First-principles data

Calculations on FeAl4O7 in Cmcm, #63 with HSE06 yield a largest sphere-integrated Fe moment magnitude of 3.46 μ_B.

Calculations on CeCrTiO6 in P42nm, #102 with HSE06 yield a largest sphere-integrated Cr moment magnitude of 1.74 μ_B.

With HSE06, we obtain for AlSnIrO6 in P-31c, #163 a largest sphere-integrated Ir moment magnitude of 0.87 μ_B and a largest sphere-integrated O moment magnitude of 0.13 μ_B.

Calculations on Ba3Fe3NbSi2O14 in P321, #150 with HSE06 yield a largest sphere-integrated Fe moment magnitude of 3.85 μ_B and a largest sphere-integrated O moment magnitude of 0.15 μ_B. In the lab, it shows an ordered moment of 4.04 μB (for Fe, at 1.5 K, by neutron diffraction, on a powder).

Calculations on LiV6O13 in C2/m, #12 with HSE06 yield a largest sphere-integrated V moment magnitude of 0.84 μ_B.

With HSE06, we obtain for Na5FeCl8 in Cmmm, #65 a largest sphere-integrated Fe moment magnitude of 4.13 μ_B and a largest sphere-integrated Cl moment magnitude of 0.10 μ_B.

Calculations on CuPtWO6 in Pc, #7 with HSE06 yield a largest sphere-integrated Cu moment magnitude of 0.77 μ_B.

With HSE06, we obtain for Na3LiMn2O6 in C2/m, #12 a largest sphere-integrated Mn moment magnitude of 2.68 μ_B.

With HSE06, we obtain for InWO4 in P21/c, #14 a largest sphere-integrated W moment magnitude of 0.45 μ_B.

Calculations on Sr4MnRuO8 in P4/mmm, #123 with HSE06 yield a largest sphere-integrated Mn moment magnitude of 2.88 μ_B, a largest sphere-integrated Ru moment magnitude of 1.18 μ_B and a largest sphere-integrated O moment magnitude of 0.20 μ_B.

Calculations on Cs2MnI2Br4 in I4/mmm, #139 with HSE06 yield a largest sphere-integrated Mn moment magnitude of 3.87 μ_B and a largest sphere-integrated I moment magnitude of 0.27 μ_B.

Calculations on C13H11CuNO4 in Cc, #9 with HSE06 yield a largest sphere-integrated Cu moment magnitude of 0.73 μ_B.